ZrTiSi [P-62m] by SCAN (remark: doubtful: it includes the strain energy of another functional's geometry) => formation energy -0.84 eV per atom
Pb2SnGeP4 [I-4] by hybrid DFT (HSE06) (remark: without LO-TO splitting) => highest zone-center phonon frequency 367 cm⁻¹
BeZnGe2As4 [I-4], -1% uniaxial strain along [110] by WC => energy relative to the unstrained cell 0.818 meV/atom, uniaxial stress, positive in tension -1.221 GPa
A15 V3Sn [Pm-3n], +1% biaxial strain in the (001) plane, other dimensions held by DFT (r2SCAN) => density of states within about 0.2 eV of the Fermi level 1.409 states/eV per atom, energy relative to the unstrained cell 3.729 meV/atom, mean in-plane stress, positive in tension 3.809 GPa
Zr2RuN3 [P-3m1] by DFT (LDA) => volume 10.7 Å³ per atom
InGa2Al3As6 [Pmm2] by SCAN (remark: doubtful: it includes the strain energy of another functional's geometry) => formation energy -0.47 eV per atom
PtS (platinum(II) sulfide) [P42/m], -3% uniaxial strain along [110] by TPSSh => theoretical band gap 0.88 eV [experiment: PtS (tetragonal, B17, P42/mmc): band gap = 0.64 eV (polycrystal, thermal gap, p-type)]
NdCoSi3 [I4mm] by DFT (PBEsol) => theoretical band gap 0.00 eV
C2BiO3 [C2/m], -1.6% biaxial strain in the (100) plane by rVV10 (remark: without LO-TO splitting) => highest zone-center phonon frequency 1746 cm⁻¹
MgAgInSn [Cm] by MACE-MPA-0 (machine-learned potential) (remark: without LO-TO splitting) => highest zone-center phonon frequency 176 cm⁻¹
Ca5NbO6 [C2/m], +2.4% uniaxial strain along [100] by PET-OMat-S (machine-learned potential) => energy relative to the unstrained cell 4.243 meV/atom, uniaxial stress, positive in tension 4.094 GPa
ZnInGaHfN4 [Pm] by SCAN+rVV10 (remark: doubtful) => hole mass (harmonic mean over directions) 0.400 m_e
TiTaCr4 [F-43m], -1% biaxial strain in the (110) plane by hybrid DFT (HSE06) => volume 13.1 Å³ per atom
Ba2InO3Br [P4/nmm], -2% biaxial strain in the (001) plane by GW (G0W0@HSE06) => theoretical smallest direct gap 4.587 eV
PtB (platinum monoboride) [P-3m1] by DFT (PBEsol) => volume 11.4 Å³ per atom [experiment: PtB (P63/mmc): volume = 9.91 Å³/atom (diffraction)]
La4SiGeS2 [I-4m2] by DFT (r2SCAN) => volume 28.3 Å³ per atom
Mg3Hf5ZrN3 [Cm] by OFR2 => theoretical band gap 0.00 eV
HfTiMoCu [P4mm] by DFT (PBEsol) => elastic constant C13 107.7 GPa, elastic constant C33 208.6 GPa, elastic constant C44 51.14 GPa, Drude plasma energy (mean over directions) 4.696 eV, Drude plasma energy (in the basal plane) 4.833 eV, Drude plasma energy (along c) 4.410 eV
In2AlGaS4 [I-42m] by DFT (r2SCAN) (remark: without LO-TO splitting) => highest zone-center phonon frequency 479 cm⁻¹
BiSb3S4Te2 [Cm] by rVV10 => volume 28.3 Å³ per atom
AgCNS [C2/c], at 8 GPa by DFT (PBEsol) => lattice constant a 7.750 Å, lattice constant b 7.513 Å, lattice constant c 7.767 Å, density 4.877 g/cm³, mean distance to the nearest neighbour 1.514 Å, shortest distance from C to its first shell of neighbours 1.169 Å [experiment: AgCNS (C2/c): a = 8.774, b = 7.972, c = 8.182 Å (X-ray diffraction, on the paper's own axes); AgCNS (C2/c) at ambient pressure: density = 3.746 g/cm³]
ZrGe (zirconium monogermanide) [Cmcm], +3% biaxial strain in the (001) plane, other dimensions held by HSE12 => density of states within about 0.2 eV of the Fermi level 0.288 states/eV per atom, mean Fermi velocity 4.965 10⁵ m/s, energy relative to the unstrained cell 31.66 meV/atom, mean in-plane stress, positive in tension 8.403 GPa
YCuOTe [P4/nmm] by DFT (PBEsol) => mean electron effective mass 1.14 electron masses
SrGa3 [R-3m] by vdW-DF-cx => volume 23.6 Å³ per atom